GGA-PBE gives orthorhombic WTaN2 (No. 25) (+1% equibiaxial strain in (010), other strain components zero) an average DOS within approximately ±0.2 eV of the Fermi level of 0.398 states/eV per atom and an average electron speed at the Fermi level of 5.022 10⁵ m/s.
GGA-PBEsol gives CdGa2GeN4 (I-4) (+0.75% biaxial strain in the (001) plane) a m_h* (harmonic average over directions) of 0.294 mₑ, a strain energy of 0.898 meV per atom and an average in-plane normal stress (+ tensile, − compressive) of 1.641 GPa.
GGA-PBE gives a two-dimensional crystal of MoZrS4 (isotropic in-plane strain of +3.6%) an E_vac − E_CBM of 6.20 eV.
GGA-PBEsol gives tetragonal PbHfBa2O6 (No. 87) (remark: without LO-TO splitting) a highest phonon wavenumber at q = 0 (without LO–TO splitting) of 728 cm-1.
GGA-PBEsol gives willemite-II Si3N4 (No. 220) (+2.4% uniaxial strain parallel to [001]) a computed smallest valence-to-conduction band gap at the same k-point of 3.958 eV. When unstrained Si3N4 (γ, spinel, Fd-3m) is measured, the band gap is 5.05 eV.
GFN1-xTB (tight binding) gives orthorhombic Mo3WS8 (No. 44) an average electron effective mass of 0.84 mₑ.
PW91 gives orthorhombic Ni5CoPdMn (No. 25) a cell volume per atom of 11.7 Å³ per atom.
LDA gives monoclinic Sn4SSeTe2 (No. 6) (+1.6% equibiaxial strain in (001), other strain components zero) a computed smallest valence-to-conduction band gap at the same k-point of 0.229 eV.
HSE gives trigonal ScLaO3 (No. 156) (pressurized to 1.5 GPa) a computed band gap of 5.11 eV. When ScLaO3 (Pnma) at ambient pressure is measured, the band gap is 6.0 eV (onset of optical conductivity).
r²SCAN predicts that Hf2ZrSiO8 (P-4m2) (at 1.5 GPa) has a computed smallest valence-to-conduction band gap at the same k-point of 2.249 eV.
GGA-PBE gives pyrite-type PtP2 a cell volume per atom of 15.9 Å³ per atom. In the lab, it shows a volume of 15.40 Å³/atom (diffraction).
GGA-PBEsol gives a two-dimensional crystal of Al6Se5S (isotropic in-plane strain of +1%) an E_vac − E_CBM of 3.98 eV.
HSE06@PBE gives a two-dimensional crystal of In2SeS (isotropic in-plane strain of +0.5%) (remark: doubtful) an ionisation energy of 6.49 eV.
GGA-PBE gives monoclinic Pt4GeSi3 (No. 6) (-0.8% uniaxial strain parallel to [010]) a length of lattice vector a of 5.730 Å, a b of 3.619 Å, a lattice parameter c of 6.067 Å, a mass density of 12.37 g/cm3, a mean nearest-neighbor separation of 2.448 Å and a minimum first-shell distance around Pt of 2.422 Å.
GGA-PBE predicts that tetragonal W2Nb (No. 139) ((001) biaxial strain, ε = -0.8%) has a length of lattice vector a of 3.189 Å, a lattice parameter c of 9.757 Å, a mass density of 15.41 g/cm3, a mean nearest-neighbor separation of 2.761 Å, a minimum first-shell distance around W of 2.741 Å and a maximum distance from W to its first-shell neighbors of 2.801 Å.
r²SCAN predicts that tetragonal Al2PtRh (No. 123) has an average DOS within approximately ±0.2 eV of the Fermi level of 0.372 states/eV per atom and an average electron speed at the Fermi level of 6.226 10⁵ m/s.
MACE-MPA-0 (machine-learned potential) gives tetragonal Ti2AgScO6 (No. 121) an E_f of -2.70 eV atom⁻¹.
GGA-PBEsol gives orthorhombic Pd2GeSi (No. 26) a length of lattice vector a of 3.519 Å, a b of 6.145 Å, a lattice parameter c of 5.620 Å, a mass density of 8.568 g/cm3, a mean nearest-neighbor separation of 2.452 Å and a minimum first-shell distance around Si of 2.419 Å.
PBE+U gives monoclinic Cr2FeGe2O8 (No. 14) a length of lattice vector a of 5.772 Å, a b of 4.998 Å, a lattice parameter c of 10.54 Å and a cell angle beta (conventional cell) of 92.60 deg.
r²SCAN gives Ga4B2N3Sb3 (Cm) an E_f of 0.06 eV atom⁻¹.
PET-OMat-S (machine-learned potential) gives VZr2CN2 (P3m1) a bulk modulus of 241 GPa.
rSCAN gives trigonal SiGe (No. 156) (+0.75% shear, axes [1-100] and [0001]) a m_h* (harmonic average over directions) of 0.166 mₑ.
rev-vdW-DF2 gives alpha-GeS ((100) biaxial strain, ε = +2.4%) an average electron effective mass of 0.30 mₑ.
GGA-PBEsol gives tetragonal Nb2TaSbO10 (No. 99) a length of lattice vector a of 5.266 Å, a lattice parameter c of 9.426 Å, a mass density of 4.120 g/cm3 and a mean nearest-neighbor separation of 1.901 Å.
GGA-PBEsol predicts that CuGaSTe (R3m) (-1% uniaxial strain along [0001]) has a length of lattice vector a of 3.977 Å, a lattice parameter c of 19.39 Å, a mass density of 5.493 g/cm3, a mean nearest-neighbor separation of 2.341 Å, a maximum distance from S to its first-shell neighbors of 2.319 Å and a strain averaged over the two transverse directions of 0.210 %.
SCAN predicts that NbP (P-6m2) (+0.5% biaxial strain in the (0001) plane) has an average DOS within approximately ±0.2 eV of the Fermi level of 0.224 states/eV per atom, an average electron speed at the Fermi level of 3.501 10⁵ m/s, a strain energy of 0.604 meV per atom and an average in-plane normal stress (+ tensile, − compressive) of 1.451 GPa.
GGA-PBEsol predicts that hexagonal ZnMgO2 (No. 187) ((10-10) biaxial strain, ε = -0.5%) (remark: without LO-TO splitting) has a highest phonon wavenumber at q = 0 (without LO–TO splitting) of 508 cm-1.
r²SCAN gives TiNiGe2 (Pmn21) (-2.25% uniaxial strain along [100]) an average DOS within approximately ±0.2 eV of the Fermi level of 0.410 states/eV per atom.
GGA-PBE predicts that hexagonal Ni12Nb2P7 (No. 174) has an E_f of -0.62 eV atom⁻¹.
vdW-DF-C09 gives monoclinic Al2GaB3N6 (No. 8) (+0.75% uniaxial strain parallel to [010]) (remark: doubtful) a m_h* (harmonic average over directions) of 0.787 mₑ.
GGA-PBEsol gives sulvanite VCu3S4 (remark: without LO-TO splitting) a highest phonon wavenumber at q = 0 (without LO–TO splitting) of 452 cm-1.
GGA-PBE predicts that monoclinic NiPd2PtSi4 (No. 6) (remark: doubtful: it includes the strain energy of another functional's geometry) has an E_f of -0.50 eV atom⁻¹.